Lattice constant a: calculated and measured

VFeCoGa (F-43m)
- calculated, DFT (PBEsol): 5.664 Å
- measured: 5.806 Å (polycrystal, 295 K, powder XRD)

AuPb3 (I-42m)
- calculated, DFT (PBEsol): 11.98 Å
- calculated, DFT (r2SCAN): 12.12 Å
- measured: 11.959 Å (diffraction)
- measured: 11.958 Å (tetragonal, diffraction)

DyPd2Pb (Fm-3m)
- calculated, DFT (PBEsol): 6.782 Å
- measured: 6.76 Å (powder X-ray diffraction)

B1 ScS
- calculated, DFT (PBE): 5.222 Å
- calculated, DFT (PBEsol): 5.147 Å
- calculated, DFT (r2SCAN): 5.217 Å
- measured: 5.192 Å (Guinier powder X-ray diffraction)
- measured: 5.199 Å (NaCl type, 298 K)

half-Heusler TaFeSb
- calculated, DFT (r2SCAN): 5.917 Å
- calculated, DFT (PBEsol): 5.888 Å
- calculated, DFT (PBE): 5.953 Å
- measured: 5.938 Å (cubic half-Heusler, ceramic, powder XRD)

BaMnSb2 (I4/mmm)
- calculated, DFT (PBE): 4.46 Å
- calculated, DFT (r2SCAN): 4.477 Å
- calculated, DFT (PBEsol): 4.378 Å
- measured: 4.53 Å (diffraction)

LiPt7 (Fm-3m)
- calculated, DFT-LDA: 7.701 Å
- calculated, DFT (PBE): 7.848 Å
- calculated, DFT (PBEsol): 7.748 Å
- calculated, DFT (r2SCAN): 7.8 Å
- measured: 7.725 Å (diffraction)

TlGaTe2 (I4/mcm)
- calculated, hybrid DFT (HSE06): 8.589 Å
- calculated, AM05: 8.438 Å
- calculated, DFT (PBEsol): 8.348 Å
- calculated, DFT (PBE): 8.642 Å
- calculated, optB86b-vdW: 8.445 Å
- calculated, revTPSS: 8.41 Å
- calculated, rev-vdW-DF2: 8.469 Å
- calculated, rVV10: 8.606 Å
- measured: 8.43 Å (TlSe type, 298 K, X-ray powder diffraction)

gamma-CuBr (F-43m)
- calculated, DFT (r2SCAN): 5.656 Å
- calculated, DFT-LDA: 5.503 Å
- calculated, DFT (PBE): 5.724 Å
- calculated, OFR2: 5.587 Å
- calculated, hybrid DFT (HSE06): 5.731 Å
- calculated, r²SCAN0: 5.692 Å
- calculated, DFT (PBEsol): 5.589 Å
- calculated, PBE0: 5.726 Å
- measured: 5.68 Å (cubic)
- measured: 5.69 Å (zinc blende, 300 K, X-ray diffraction)

NaVSe2 (R-3m)
- calculated, DFT (PBEsol): 3.708 Å
- calculated, DFT (PBE): 3.774 Å
- measured: 3.735 Å
- measured: 3.721 Å (type II, rhombohedral, hexagonal axes, T at or above 50 K transition, X-ray diffraction)

half-Heusler LaPdBi
- calculated, DFT (r2SCAN): 6.924 Å
- calculated, PBE+D3: 6.862 Å
- calculated, DFT-LDA: 6.784 Å
- calculated, PBE0: 6.908 Å
- calculated, BEEF-vdW: 7.015 Å
- calculated, DFT (PBE): 6.956 Å
- calculated, revTPSS: 6.868 Å
- calculated, DFT (PBEsol): 6.843 Å
- measured: 6.82 Å

C14 ZrMn2 (P63/mmc)
- calculated, DFT (PBEsol): 4.857 Å
- calculated, DFT-LDA: 4.806 Å
- measured: 5.03 Å (C14, X-ray diffraction)
- measured: 5.039 Å (hexagonal)
- measured: 5.04 Å (C14)
- measured: 5.035 Å

EuFe4Al8 (I4/mmm)
- calculated, DFT (PBEsol): 8.672 Å
- calculated, PBE+U: 8.793 Å
- measured: 8.846 Å (CeMn4Al8 type)

Er2Ni21B6 (Fm-3m)
- calculated, DFT (PBE): 10.64 Å
- measured: 10.64 Å (298 K)

chiolite (Na5Al3F14)
- calculated, AM05: 7.097 Å
- calculated, DFT-LDA: 6.841 Å
- calculated, LAK: 6.922 Å
- calculated, DFT (PBEsol): 7.019 Å
- calculated, rev-vdW-DF2: 7.031 Å
- calculated, PBE0: 7.043 Å
- calculated, DFT (r2SCAN): 6.952 Å
- calculated, DFT (PBE): 7.136 Å
- measured: 7.019 Å (chiolite)

TlSe (I4/mcm)
- calculated, DFT-LDA: 7.821 Å
- measured: 8.04 Å (TlSe type)
- measured: 8.02 Å (tetragonal, single crystal, X-ray diffraction)